DFT results

When In2BAlSb4 in No. 6 is calculated with DFT (PBEsol), the formation enthalpy is 0.20 eV/atom.

We ran DFT (PBEsol) on MnTiF6 in Fm-3m (+1% uniaxial strain along [111]) and found that its frequency of the lowest Γ-point optical mode (negative values denote imaginary frequencies) is -26.49 cm-1.

We ran DFT (PBEsol) on GaCu3Sr in No. 107 and found that its calculated band gap is 0.00 eV.

When Al2B4N5P in No. 146 is calculated with DFT (PBEsol), the total (electronic + ionic) dielectric constant is 10.3.

We ran DFT (PBEsol) on Mo3Nb2Hf in No. 65 and found that its volume is 16.7 Å^3/atom.

We ran SevenNet-l3i5 (machine-learned potential) on AlMg4 in No. 71 and found that its volume is 21.4 Å^3/atom.

When LaCdSi2 in P-3m1 is calculated with PET-MAD-S 1.6 (machine-learned potential) (remark: without LO-TO splitting), the highest Γ-point phonon frequency is 278 cm-1.

When AlPtTiLi in No. 216 is calculated with hybrid DFT (HSE06), the conduction-band effective mass is 0.76 m0.

When Be4S3O in No. 215 (in the Be4Se3O lattice) is calculated with DFT (r2SCAN), the ⟨d_NN⟩ is 1.983 Å and the average distance from the S site to its 4 nearest neighbors is 2.180 Å.

When MgHfAuZn in F-43m is calculated with hybrid DFT (HSE06), the calculated band gap is 0.00 eV.

When GaPdRhCa2 in No. 44 is calculated with DFT (PBEsol), the B_0 is 77 GPa.

We ran DFT (r2SCAN) on ZnRb2GeSe4 in No. 121 and found that its frequency of the lowest Γ-point optical mode (negative values denote imaginary frequencies) is 52.98 cm-1.

We ran DFT (r2SCAN) on GaZnAuTi in No. 47 and found that its mean density of states in a window of roughly ±0.2 eV centred on E_F is 0.507 states/eV per atom, its average Fermi velocity is 4.899 10⁵ m/s, its free-carrier plasma energy averaged over all directions is 4.833 eV and its ⟨ρλ⟩ (orientational average) is 11.72 10⁻¹⁶ Ω m².

We ran DFT (r2SCAN) on AlGa2In3Sb6 in No. 21 and found that its frequency of the lowest Γ-point optical mode (negative values denote imaginary frequencies) is 47.29 cm-1, its Tr(κ_L)/3 at 300 K is 13.07 W/mK and its lattice thermal conductivity (κ_xx + κ_yy + κ_zz)/3 at 300 K with one isotope per element is 13.16 W/mK.

When YPbO2Cl in I4mm is calculated with DFT (r2SCAN), the conduction-band effective mass is 0.55 m0.

We ran DFT (PBEsol) on ordered PtS0.5Se0.5 in No. 115 (remark: without LO-TO splitting) and found that its highest Γ-point phonon frequency is 432 cm-1.

We ran DFT (LDA) on ZnNiCaSi2 in No. 119 and found that its mean density of states in a window of roughly ±0.2 eV centred on E_F is 0.369 states/eV per atom.

When 2H-SnS2 in P-3m1 (-1.6% biaxial strain in the (10-10) plane) is calculated with rVV10, the frequency of the lowest Γ-point optical mode (negative values denote imaginary frequencies) is 179.4 cm-1.

We ran DFT (LDA) on ZrZnK2S4 in No. 10 and found that its B_0 is 56 GPa.

We ran BLYP on InCuSc2 in No. 123 (in the Sc2AuIn lattice) and found that its mean density of states in a window of roughly ±0.2 eV centred on E_F is 0.960 states/eV per atom and its average Fermi velocity is 2.766 10⁵ m/s.

When Ir2HfSc in No. 139 is calculated with DFT (PBEsol), the Debye temperature Θ_D from the average sound velocity is 292.4 K.

We ran DFT (PBEsol) on AuLa2LiO2Se2 in No. 115 (biaxial ε_∥ = +2.4%, (001) plane) (remark: without LO-TO splitting) and found that its highest Γ-point phonon frequency is 415 cm-1.

When CuAu-ordered In0.5Ga0.5Sb (superlattice, 1/1 stacking) is calculated with DFT (PBEsol), the Tr(κ_L)/3 at 300 K is 12.50 W/mK, the κ_lat ⊥ c at 300 K is 12.81 W/mK, the lattice contribution to the c-axis thermal conductivity at 300 K is 11.87 W/mK and the lattice thermal conductivity (κ_xx + κ_yy + κ_zz)/3 at 300 K with one isotope per element is 12.61 W/mK. As measured, In0.5Ga0.5Sb (alloy, F-43m) has a thermal conductivity of 0.053 W/(cm K) (polycrystal, 300 K).

When carbonyl sulfide (COS) in No. 160 (external pressure of 4.5 GPa) is calculated with DFT (LDA) (remark: without LO-TO splitting), the highest Γ-point phonon frequency is 2064 cm-1. As measured, COS (R3m) has a highest zone-centre phonon of 2004 cm⁻¹ (film, 65 K, infrared transmission at normal incidence).

When LiMgPtSb in F-43m is calculated with DFT (PBEsol), the mean density of states in a window of roughly ±0.2 eV centred on E_F is 0.123 states/eV per atom.

When ZnGePAs in No. 160 is calculated with PET-OMAD-S (machine-learned potential) (remark: metallic, and in good metals electrons carry most of the heat; the lattice part leaves out scattering by electrons, so may be too high), the frequency of the lowest Γ-point optical mode (negative values denote imaginary frequencies) is 64.01 cm-1, the Tr(κ_L)/3 at 300 K is 18.35 W/mK, the κ_lat ⊥ c at 300 K is 21.86 W/mK, the lattice contribution to the c-axis thermal conductivity at 300 K is 11.34 W/mK and the lattice thermal conductivity (κ_xx + κ_yy + κ_zz)/3 at 300 K with one isotope per element is 19.36 W/mK.

When HfCuBiS4 in No. 74 is calculated with DFT (r2SCAN), the conduction-band effective mass is 0.36 m0.

We ran hybrid DFT (HSE06) on AuLi4Cl3 in No. 221 and found that its formation enthalpy is -1.42 eV/atom.

When lanthanum disulfide (LaS2) in No. 71 is calculated with hybrid DFT (HSE06), the calculated band gap is 2.50 eV.

When WNbTa4 in No. 38 is calculated with hybrid DFT (HSE06), the calculated band gap is 0.00 eV.

We ran PET-OMat-S (machine-learned potential) on Ta10CoIr in C2/m and found that its formation enthalpy is -0.14 eV/atom.

We ran DFT (r2SCAN) on CdAgZr2 in No. 123 (remark: without LO-TO splitting) and found that its highest Γ-point phonon frequency is 168 cm-1.